Simulation summary

DD-RSH-CAM with spin-orbit coupling run on Zn₃In₂S₆ in P3m1, No. 156, lattice parameters and atomic positions from r2SCAN+rVV10 finished: computed Eg^dir = 1.10 eV; vs lab value: band gap = 2.8 eV (optical absorption)
DD-r²SCANH with spin-orbit coupling run on α-Cs3Sb2Cl9 in P321, on the r2SCAN+rVV10 structure finished: computed Eg^dir = 3.76 eV; vs lab value: Cs3Sb2Cl9 (orthorhombic beta phase, Pnma): optical gap = 2.98 eV (UV-vis diffuse reflectance)